Calculated properties

| compound | symmetry | theory | result | experiment |
|---|---|---|---|---|
| CsSnF3 | R3c | r²SCAN, of the electrons alone, at long wavelengths | refractive index n 1.598; birefringence Δn 0.000 | - |
| rhombohedral Cl₃CsGe | - | HSE06, of the electrons alone, at long wavelengths | refractive index n 1.777; birefringence Δn 0.044 | - |
| LiO₄Tc | Fd3̄m | r²SCAN, of the electrons alone | refractive index n 1.696; birefringence Δn 0.000 | - |
| Br₂SeSn₂ | R3̄m | r²SCAN, of the electrons alone, at long wavelengths | refractive index n 2.945; birefringence Δn 0.733 | - |
| LiAlO2 | I41/amd | r²SCAN, of the electrons alone, at long wavelengths | refractive index n 1.731; birefringence Δn 0.010 | LiAlO2 (phase not stated): refractive index 1.624 (at 589 nm, in the basal plane) |
| CaNH | R3m | r²SCAN, of the electrons alone, at long wavelengths | refractive index n 2.106; birefringence Δn 0.131 | - |
| cubic perovskite Cl₃CsMg | Pm3̄m | r²SCAN, of the electrons alone, at long wavelengths | refractive index n 1.690; birefringence Δn 0.000 | - |
| MoO₄Zn | P1̄ | r²SCAN, of the electrons alone, at long wavelengths | refractive index n 1.883; birefringence Δn 0.063 | - |
| Li₂NaSb | Imm2 | r²SCAN, of the electrons alone, at long wavelengths | refractive index n 2.833; birefringence Δn 0.017 | - |
| NaMoO2(AsO4) | Pca21 | r²SCAN, of the electrons alone, at long wavelengths | refractive index n 1.819; birefringence Δn 0.186 | - |
| Cs2RbAlF6 | Fm-3m | r²SCAN, of the electrons alone, at long wavelengths | refractive index n 1.476; birefringence Δn 0.000 | - |
| GeO₈Zr₃ | I4̄2m | r²SCAN, of the electrons alone, at long wavelengths | refractive index n 2.188; birefringence Δn 0.085 | - |
| Sr2LaN2Cl | P-3m1 | r²SCAN, of the electrons alone, at long wavelengths | refractive index n 2.338; birefringence Δn 0.198 | - |
| Ba₂GaNdO₅ | P2₁ | r²SCAN, of the electrons alone, at long wavelengths | refractive index n 1.953; birefringence Δn 0.042 | - |
| Cs2KGaF6 | Fm-3m | r²SCAN, of the electrons alone, at long wavelengths | refractive index n 1.490; birefringence Δn 0.000 | - |
| Cu2AlRhO4 | C2/m | r²SCAN, of the electrons alone | refractive index n 2.660; birefringence Δn 0.271 | - |
| BiK₅O₄W | R3̄m | r²SCAN, of the electrons alone, at long wavelengths | refractive index n 2.160; birefringence Δn 0.236 | - |
| Cl₄Li₂Pd | C2/m | r²SCAN, of the electrons alone | refractive index n 1.867 | - |
| AlGa₂Sb₃ | Imm2 | r²SCAN, of the electrons alone | refractive index n 3.645; birefringence Δn 0.017 | - |
| LiNa₅O₂Se | P4/mmm | r²SCAN, of the electrons alone, at long wavelengths | refractive index n 1.772; birefringence Δn 0.077 | - |
| CK₂N₂ | C2/m | r²SCAN, of the electrons alone, at long wavelengths | refractive index n 1.619; birefringence Δn 0.264 | - |
| zinc blende BP | F4̄3m | r²SCAN, of the electrons alone | refractive index n 2.957; birefringence Δn 0.000 | refractive index 2.98 (single crystal, Brewster angle at 778 nm) |
| AlNaS₄Si | I4̄ | r²SCAN, of the electrons alone, at long wavelengths | refractive index n 1.985; birefringence Δn 0.015 | - |
| 9R-BaGeO3 | R-3m | r²SCAN, of the electrons alone, at long wavelengths | refractive index n 1.991; birefringence Δn 0.034 | BaGeO3 (hexagonal): refractive index 1.726 (at 589 nm, greatest principal value) |
| Zr(HPO4)2 | I41cd | r²SCAN, of the electrons alone, at long wavelengths | refractive index n 1.615; birefringence Δn 0.048 | - |
| C₄N₄NiZn | P4/nmm | r²SCAN, of the electrons alone, at long wavelengths | refractive index n 1.683; birefringence Δn 0.292 | - |
| CsLuO₂ | R3 | r²SCAN, of the electrons alone, at long wavelengths | refractive index n 1.692; birefringence Δn 0.026 | - |
| O₆ReV | P1 | r²SCAN, of the electrons alone | refractive index n 2.412; birefringence Δn 0.571 | - |
| CsN₂O₆Tl | Pmm2 | r²SCAN, of the electrons alone, at long wavelengths | refractive index n 1.658; birefringence Δn 0.194 | - |
| AlCuO₈S₂ | C2/m | r²SCAN, of the electrons alone, at long wavelengths | refractive index n 1.610; birefringence Δn 0.046 | - |
| AgCa2LaS4 | Cmmm | r²SCAN, of the electrons alone, at long wavelengths | refractive index n 2.370; birefringence Δn 0.048 | - |
| Na₂O₂₀PSi₂Sr₂Ti₄V | P1 | r²SCAN, of the electrons alone, at long wavelengths | refractive index n 2.036; birefringence Δn 0.247 | - |